Simulation summary

Formula  Symmetry  Case  Functional  Remark  Result  experiment
HfTi4Se10  P-3m1  -  WC  -  density of states N(E) averaged over approximately EF ± 0.4 eV 0.292 states/eV per atom  -
Pb2HfSnO6  Pmm2  -  DFT-PBE  doubtful: it includes the strain energy of another functional's geometry  E_f -1.92 eV/atom  -
SnGeSbGaS5  P3m1  -  revPBE  doubtful  calculated band gap 0.34 eV  -
KScSn2O6  Amm2  at 16 GPa  PBE0  -  calculated lowest direct band-gap energy E_dir 6.014 eV  -
Y2GaAlN4  Imma  Imma order with 46% unlike pairs  MACE-MPA-0+D3(BJ) (machine-learned potential)  -  E_f -1.18 eV/atom  -
cadmium metastannate (CdSnO3)  Cm  -  MACE-MPA-0 (machine-learned potential)  -  shear modulus (VRH average) 29.64 GPa; isotropic Young's modulus in the Voigt–Reuss–Hill (VRH) scheme 82.15 GPa; ν_VRH 0.386; vL (polycrystal) 4.726 km s⁻¹; shear sound speed (polycrystalline) 2.039 km s⁻¹; Debye characteristic temperature from elastic data 291.6 K  CdSnO3 (perovskite structure, Pnma): longitudinal speed of sound = 6.33 km/s (polycrystal), transverse speed of sound = 3.38 km/s (polycrystal)
WMoS4  P-3m1  -2% biaxial strain in the (0001) plane  CHGNet 0.3.0+D3(BJ) (machine-learned potential)  -  volume 17.2 Å^3/atom  -
Hf2ZrTiO8  Cmmm  +1.2% biaxial strain in the (010) plane  DFT-PBEsol  -  first-shell Zr bond distance (max.) 2.127 Å; out-of-plane strain normal to (010) -0.513 %  -
GeSiC2  P-6m2  -  PBE+D3(BJ)  -  hole eff. mass (directional harmonic avg.) 0.523 mₑ  -
CaBi3  Pm-3m  -  r2SCAN+D3(BJ)  doubtful  density of states N(E) averaged over approximately EF ± 0.2 eV 0.446 states/eV per atom; average band velocity magnitude at EF 10.12 10⁵ m/s  -
Pb3SnO4  I4mm  -  HSE03  -  calculated band gap 1.32 eV  -
FePtPdNi  Cmmm  +1.5% biaxial strain in the (001) plane  DFT-PBE  -  net spin moment 1.06 μB/atom  -
Nb4CN3  Cmmm  -  DFT (LDA)  -  E_f -1.39 eV/atom  -
Na2H6SnO6  -  sheet  PBE+D3(BJ)  -  VBM depth below vacuum 5.98 eV  -
HfWSiPd  Pmmm  -  PET-OMAD-S (machine-learned potential)  -  lowest Γ-point phonon frequency excluding acoustic modes (imaginary reported as negative) 102.3 cm-1  -
fcc rhodium  -  -  DFT-PBEsol  -  elastic constant C44 217.3 GPa; ν_VRH 0.251; vL (polycrystal) 6.603 km s⁻¹; shear sound speed (polycrystalline) 3.806 km s⁻¹; Debye characteristic temperature from elastic data 526.0 K  C44 = 184.1 GPa (single crystal, 300 K), Poisson's ratio = 0.26 (fcc), longitudinal speed of sound = 6 km/s (polycrystal), transverse speed of sound = 3.64 km/s, Debye temperature = 480 K (fcc)